First-principles data

In experiments on CuB2O4 (I-42d), the static permittivity is 5.3 (tetragonal, ceramic, 293 K, terahertz time domain spectroscopy).
Task: estimate the PBE+D3 result for copper metaborate CuB2O4.
Answer: static dielectric constant ε0 7.7

Q: What does BLYP give for CdCl2-type CoCl2 (remark: it relaxed far from the starting structure)?
A: The static dielectric constant ε0 is 4.8.

Measurements on LiI (Fm-3m) find a static permittivity of 16.85.
Task: estimate the DFT-LDA result for LiI in Fm-3m.
Answer: static dielectric constant ε0 13.3

In experiments on BaS (Fm-3m), the static permittivity is 11.3.
Task: estimate the r2SCAN meta-GGA result for rock-salt BaS in Fm-3m.
Answer: static dielectric constant ε0 13.1

Task: estimate the DFT-LDA result for CdCl2-type NiCl2 in R-3m.
Answer: static dielectric constant ε0 8.8

When InP (F-43m) is measured, the static permittivity is 12.4 (300 K).
Task: estimate the RPBE result for zinc-blende InP in F-43m.
Answer: static dielectric constant ε0 15.3

As measured, LiNb3O8 (P21/c) has a static permittivity of 34 (ceramic, at microwave frequency).
Q: What does r2SCAN+D3 give for LiNb3O8 in P21/c?
A: The static dielectric constant ε0 is 33.5.

When KF (Fm-3m) is measured, the static permittivity is 5.46.
Q: What does DFT (PBEsol) give for KF in Fm-3m?
A: The static dielectric constant ε0 is 6.2.